DFT results

[r2SCAN meta-GGA] lutetium nickelate (space group Cmc21): net magnetization = 0.0 μ_B/atom
[r2SCAN+rVV10] Ho2CrO2S4 (space group P21/c) (remark: 4f moments left out; the magnetic order is undecided): net magnetization = 0.3 μ_B/atom
[r2SCAN+rVV10] RuPoBr6 (space group P1): mean atomic volume = 32 Å³ per atom
[HSE06 hybrid DFT] NaTh2AgSb2O2 (space group P-4m2): calculated electronic band gap = 0.7 eV
[r2SCAN meta-GGA] ordered Zr0.25Ti0.75N (space group Cmmm): formation enthalpy = -1.9 eV atom⁻¹
[r2SCAN+U] Fe3RhO6 (space group Pna21): net magnetization = 0.0 μ_B/atom
[r2SCAN+rVV10] Sr4Sb2Te (space group I-42d): formation enthalpy = -1.5 eV atom⁻¹
[r2SCAN meta-GGA] LaRuSiO5 (space group P21/c): mean atomic volume = 13 Å³ per atom
[r2SCAN+U] gaspéite (nickel carbonate): largest local moment = 1.72 Bohr magnetons, saturation magnetization = 0.00 T, energy advantage of parallel spin alignment over the best alternative arrangement = -4 meV per magnetic atom [lab value: ordered moment = 1.9 μB (for Ni, at 4.5 K, by neutron diffraction, on a powder)]
[r2SCAN meta-GGA] LaAu2InO4 (space group P-1): mass per unit volume = 9.45 g/cm³, decomposition energy (negative if stable) = 78 meV/atom, cohesive energy of the solid = 4.83 eV atom⁻¹, DOS at the Fermi level = 0.05 per eV per atom
[r2SCAN+U] ZnNiGeO4 (space group Imma): largest local moment = 1.68 Bohr magnetons, saturation magnetization = 0.00 T, energy advantage of parallel spin alignment over the best alternative arrangement = -5.8 meV per magnetic atom
[r2SCAN+rVV10] petzite Ag3AuTe2: mean atomic volume = 23 Å³ per atom [lab value: volume = 23.37 Å³/atom (diffraction)]
[HSE06 hybrid DFT] orthorhombic lanthanum indate: formation enthalpy = -2.6 eV atom⁻¹
[r2SCAN meta-GGA] WRe3C2 (space group P3m1), (0001) surface: surface energy = 3.7 J/m²
[r2SCAN+rVV10] Ta7BiP (space group Pmmn): mean atomic volume = 19 Å³ per atom
[GGA-PBEsol] La20Mn8AgC12Sb7 (space group Fm-3m): shear modulus = 42 GPa, E-modulus = 105 GPa